| Compound | Space group | experiment | Functional | Volume [A^3/atom] |
|---|---|---|---|---|
| Al2HfMoO8 | Cm | - | GGA-PBEsol | 11.9 |
| monoclinic Cd3HgSeTe3 | Cm | - | GGA-PBE | 34.8 |
| tetragonal Co2Pd2N | P4/mmm | - | PET-OMat-S (machine-learned potential) | 12.1 |
| c-boron nitride | - | volume = 5.91 Å³/atom (diffraction) | rev-vdW-DF2 | 6.0 |